First-principles data

CsCl-type NiMn (uniaxially strained by +4.5% along [001]) was studied in rMS-RPBEl, where its computed E_gap equals 0.00 eV. When unstrained NiMn (L1_0, P4/mmm) is measured, the band gap is 0 eV (a metal, no gap).
Na2TeSOF4 in Cm, no. 8 was studied in SevenNet-l3i5+D3(BJ) (machine-learned potential), where its formation energy equals -1.85 eV atom⁻¹.
InGaAl2N4 in R-3m, no. 166 (5 GPa) was studied in HSE06, where its computed E_gap equals 3.55 eV.
Ni2AuGa in Cmmm, no. 65 was studied in PBEsol, where its N(E) within ~0.2 eV of E_F equals 0.565 states/eV per atom, its ⟨v_F⟩ equals 4.004 10⁵ m/s, its Hill shear modulus equals 53.26 GPa, its isotropic Young's modulus in the Voigt–Reuss–Hill (VRH) scheme equals 145.9 GPa, its direction-averaged Drude plasma frequency equals 4.896 eV and its ⟨ρλ⟩ (orientational average) equals 9.738 10⁻¹⁶ Ω m².
LiCo2Ge in Fm-3m, no. 225 was studied in PET-OMat-S (machine-learned potential), where its atomic volume equals 11.0 A^3/atom. In the lab, it shows a volume of 11.41 Å³/atom (diffraction).
Within DD-r2SCANH, strontium dioxide in Immm, no. 71 (10 GPa) is found to have a computed E_gap of 6.13 eV.
CuPt-ordered InAlP2 in R3m (-2% biaxial strain in the (0001) plane) was studied in r²SCAN, where its lattice parameter a equals 3.937 Å, its unit-cell parameter c equals 19.95 Å, its calculated density equals 3.791 g/cm^3, its ⟨d_NN⟩ equals 2.394 Å, its shortest P–neighbor distance in the first coordination shell equals 2.350 Å and its longest center-to-vertex distance in the P coordination polyhedron equals 2.550 Å.
SnSi3 in P2/m was studied in HSE12, where its computed E_gap equals 0.81 eV.
I3F in Cmc21, no. 36 was studied in r2SCAN+D3(BJ), where its computed E_gap equals 1.20 eV.
Within r²SCAN, Ca4Pt in Pm-3m, no. 221 (lattice fixed to that of Ca4Ni) is found to have a lowest optical phonon frequency at Γ (imaginary shown as negative) of 56.17 cm-1.
Hf3BN2 in Immm (-0.75% biaxial strain in the (001) plane) was studied in PBEsol, where its N(E) within ~0.2 eV of E_F equals 0.241 states/eV per atom, its strain energy equals 2.305 meV/atom and its average in-plane stress (tensile positive) equals -4.099 GPa.
Within PBEsol, AgAlS2 in P3m1 (+1.5% biaxial strain in the (0001) plane) is found to have an atomic volume of 18.2 A^3/atom. In experiments on unstrained AgAlS2 (P3m1), the volume is 18.14 Å³/atom (diffraction).
Within HSE06, BeHg3S2Se2 in Fmm2, no. 42 (ε_biax = +2% in the (001) plane, all other strains zero) is found to have a computed E_gap of 0.98 eV.
Within PBEsol, Mn2CoZn in P4mm, no. 99 (ε_biax = +1.5% in the (100) plane, all other strains zero) is found to have a N(E) within ~0.2 eV of E_F of 1.015 states/eV per atom, a ⟨v_F⟩ of 1.548 10⁵ m/s, a near-E_F spin polarization of 17.61 %, a highest spin moment of any atom of 2.620 μB, a strain energy of 89.42 meV/atom and an average in-plane stress (tensile positive) of 2.220 GPa.
Within PBEsol, LaCu2Ge2 in I4/mmm, no. 139 is found to have a lowest optical phonon frequency at Γ (imaginary shown as negative) of 51.67 cm-1.
Within r2SCAN+D3(BJ)-ATM, Hf3Ge3N8 in R-3m, no. 166 is found to have an atomic volume of 11.6 A^3/atom.
CaCo2SiP in I4mm was studied in PET-OMat-S (machine-learned potential), where its atomic volume equals 14.4 A^3/atom.
Sc2ZrN3 in P-3m1, no. 164 was studied in PET-OMat-S (machine-learned potential), where its atomic volume equals 11.7 A^3/atom.
Na2HPS4 in P1, no. 1 was studied in PBEsol, where its v_t (polycrystal) equals 1.657 km s⁻¹ and its elastic Debye temperature θ_D equals 196.6 K.
Within LDA, CsCl-type caesium bromide in Pm-3m, no. 221 is found to have a Hill shear modulus of 12.28 GPa, an isotropic Young's modulus in the Voigt–Reuss–Hill (VRH) scheme of 30.89 GPa, a c11 of 36.89 GPa, a c12 of 13.41 GPa and a c44 of 12.66 GPa. As measured, it has a shear modulus of 8.9 GPa (polycrystal, 293 K, Hill average computed from single-crystal elastic constants), a Young's modulus of 23 GPa (cubic, polycrystal, 293 K), a C11 of 31 GPa (cesium chloride, single crystal), a C12 of 8.07 GPa (CsCl type, single crystal, 298 K, adiabatic) and a C44 of 7.5 GPa (CsCl structure, single crystal, 298 K, adiabatic, ultrasonic).
Within optB88-vdW, YHf2N3 in I4/mmm, no. 139 is found to have a N(E) within ~0.2 eV of E_F of 0.238 states/eV per atom.
NaZn2GaO4 in I-42m (+2% biaxial strain in the (110) plane) was studied in PBEsol+U, where its atomic volume equals 11.9 A^3/atom.
Within PBEsol, InGaPBi in P3m1 is found to have a lowest optical phonon frequency at Γ (imaginary shown as negative) of 33.39 cm-1.
Within r²SCAN, ZnTlAlSe3Te in P1 (-1% biaxial strain in the (001) plane) is found to have a strain energy of 1.088 meV/atom and an average in-plane stress (tensile positive) of -0.633 GPa.
Mg8Sn3Ge in Pm-3m, no. 221 was studied in PET-OMAD-S (machine-learned potential), where its atomic volume equals 24.5 A^3/atom.
Co2NiSi3P6 in C2, no. 5 was studied in HSE06 (remark: doubtful), where its computed E_gap equals 0.30 eV.
Rb4H4TeSSe2 in Cm, no. 8 was studied in PBEsol, where its electron effective mass equals 0.34 mₑ.
Within PBEsol, Hf4AuN2S in P-6m2, no. 187 is found to have a lowest optical phonon frequency at Γ (imaginary shown as negative) of 63.58 cm-1, a phonon contribution to the basal-plane electrical resistivity at 300 K of 31.28 μΩ-cm, a ρ_ph(300 K) along c of 81.46 μΩ-cm, an electron-phonon mass enhancement parameter λ of 0.491 and an electron MFP at 300 K of 4.896 nm.
Within HSE06, AuZn5 in P-62m, no. 189 (10 GPa) is found to have an atomic volume of 13.8 A^3/atom.
Within LDA, In4AsSb3 in Pmm2, no. 25 is found to have an atomic volume of 32.2 A^3/atom.
Au2ZnSiTe4 in I-42m, no. 121 was studied in BLYP+D3(BJ)-ATM (remark: without LO-TO splitting), where its highest optical phonon frequency at Γ equals 320 cm-1.
Within HSE06, BaAl2C2 in P-3m1, no. 164 (lattice fixed to that of SrAl2C2) (remark: doubtful) is found to have a computed E_gap of 0.23 eV.